Calculated properties

According to HSE06@PBE, GeSi₂O₆ (C222) (pressurized to 4 GPa) has a calculated smallest valence-to-conduction band gap at the same k-point of 6.623 eV.
At the revTPSS level, Sc3In2AlN6 (Cm) shows a calculated smallest valence-to-conduction band gap at the same k-point of 1.524 eV.
According to PW91, barium zirconium titanium oxide (Ba₂ZrTiO₆) (P4mm) (initial space group Cm) has a calculated smallest valence-to-conduction band gap at the same k-point of 2.424 eV.
At the r2SCAN+SOC level, lithium silver copper phosphide (Li₄AgCuP₂) (R3m) shows a calculated smallest valence-to-conduction band gap at the same k-point of 1.026 eV.
At the GGA-PBE level, GaIn₂BP₄ (Pm) (+3% shear deformation between [010] and [001]) shows a calculated smallest valence-to-conduction band gap at the same k-point of 0.214 eV.
According to r²SCAN, B1 silver chloride (using the NaCl cell parameters) has a calculated smallest valence-to-conduction band gap at the same k-point of 3.447 eV. When unstrained AgCl (Fm-3m) is measured, the smallest direct gap is 5.15 eV.
According to HSE06@PBE, chalcopyrite zinc germanium arsenide has a calculated smallest valence-to-conduction band gap at the same k-point of 0.914 eV. As measured, it has a band gap of 1.15 eV.
According to GW (G₀W₀@PBE), 2H-tin disulfide has a calculated smallest valence-to-conduction band gap at the same k-point of 2.583 eV. Experiment gives it a smallest direct gap of 2.88 eV (optical measurement).
According to GW (G₀W₀@PBE), CsCl-type potassium bromide has a calculated smallest valence-to-conduction band gap at the same k-point of 6.820 eV. As measured, KBr (NaCl structure, Fm-3m) has a band gap of 7.5 eV (approximate value).
At the r²SCAN level, yttrium niobate (YNbO₄) (P2₁) ((001) biaxial strain, ε∥ = -3%, ε⊥ = 0) shows a calculated smallest valence-to-conduction band gap at the same k-point of 3.170 eV. In experiments on unstrained YNbO4 (C2/c), the optical gap is 4.1 eV (absorbance spectrum).
According to GGA-PBEsol, barium lead hafnium oxide (BaPbHf₂O₆) (P4/mmm) (ε_biax = -0.8% in the (001) plane) has a calculated smallest valence-to-conduction band gap at the same k-point of 3.649 eV.
At the HSE06 level, aluminum indium gallium oxide (AlInGa₂O₆) (P3̄m1) (ε_biax = -1% in the (0001) plane) shows a calculated smallest valence-to-conduction band gap at the same k-point of 4.045 eV.
According to PBE+D3(BJ), NaMgHBr₂ (Pmmm) (pressurized to 0.5 GPa) has a calculated smallest valence-to-conduction band gap at the same k-point of 4.046 eV.
At the r²SCAN level, SnSi₃O₈ (C2/m) (ε_biax = +1% in the (100) plane) shows a calculated smallest valence-to-conduction band gap at the same k-point of 4.089 eV.
At the GGA-PBEsol level, magnesium zinc oxide (MgZn₃O₄) (P3m1) (uniaxially strained by -1% along [0001]) shows a calculated smallest valence-to-conduction band gap at the same k-point of 1.126 eV. As measured, MgZn3O4 (alloy, P63mc) has a band gap of 3.83 eV (film, optical absorption).
According to LDA, boron phosphide (BP) (Fmm2) (using the BAs cell parameters) has a calculated smallest valence-to-conduction band gap at the same k-point of 0.887 eV. In the lab, BP (F-43m) shows a smallest direct gap of 4.25 eV (film, photo- and electroreflectance).